- MgZnO2 (P3m1): PET-OMAD-S (machine-learned potential) volume 11.9 Å3/atom
- Ga3Al3N4P2 (P3m1, trigonal), -1.5% uniaxial strain along [11-20]: DFT (PBEsol) volume 13.4 Å3/atom
- In2Al4As3Sb3 (P3m1, trigonal): r2SCAN meta-GGA volume 27.9 Å3/atom
- Nb4Ir4Ga2BiSb (I-4, tetragonal): HSE06 hybrid DFT volume 19.0 Å3/atom
- Mg2LaSmCu4 (P-6m2, hexagonal), +0.5% uniaxial strain along [0001]: DFT (PBEsol) volume 19.5 Å3/atom
- Mn2AlB2 MAB phase: CHGNet 0.3.0 (machine-learned potential) volume 9.3 Å3/atom; vs experiment: volume 9.35 Å³/atom (diffraction)
- BeP2 (P21/c, monoclinic), at 10 GPa: HSE06 hybrid DFT volume 14.6 Å3/atom
- Cd6SeTe5 (P3m1, trigonal): DFT (PBEsol) volume 33.3 Å3/atom
- Sc5SbBi4 (I4/m): MACE-MPA-0 (machine-learned potential) volume 26.9 Å3/atom
- CoTeO (P4/nmm, tetragonal): r2SCAN meta-GGA volume 17.7 Å3/atom
- B2In3N4P (I-4m2, tetragonal): r2SCAN meta-GGA volume 12.7 Å3/atom
- Pb2Hg3Se2Te3 (C2/m): DFT (PBEsol) volume 27.7 Å3/atom
- inverse Heusler Mn2CoSi: WC volume 10.7 Å3/atom
- Sn5Ge3O8 (P4mm), P4mm order with 17% unlike pairs: rev-vdW-DF2 volume 16.6 Å3/atom
- Mg4ZnCdO6 (C2, monoclinic): MACE-MPA-0 (machine-learned potential) volume 10.4 Å3/atom
- MgZnSSe (P2/m, monoclinic): HSE06 hybrid DFT volume 18.3 Å3/atom
- Y2S2Te (P-3m1, trigonal): DFT (PBEsol) volume 25.6 Å3/atom
- SrPd2SnP (I4mm, tetragonal): DFT (PBEsol) volume 20.1 Å3/atom
- CoCuAs (F-43m): r2SCAN meta-GGA volume 13.8 Å3/atom
- ErTi2Ga4 (I4/mmm, tetragonal), +0.5% biaxial strain in the (001) plane: DFT (PBEsol) volume 17.2 Å3/atom; vs experiment: unstrained ErTi2Ga4 (I4/mmm): volume 17.57 Å³/atom (diffraction)
- La6Sn3O2 (I4/mmm, tetragonal), +1.6% biaxial strain in the (001) plane: r2SCAN meta-GGA volume 29.8 Å3/atom
- AuPb (P21/m, monoclinic): rMS-RPBEl volume 24.0 Å3/atom
- CdAl4As2P2S (Pm), -0.75% biaxial strain in the (001) plane: DFT (PBEsol) volume 21.9 Å3/atom
- Ag2Te2S (C2/m, monoclinic), -3% uniaxial strain along [010]: r2SCAN meta-GGA volume 27.1 Å3/atom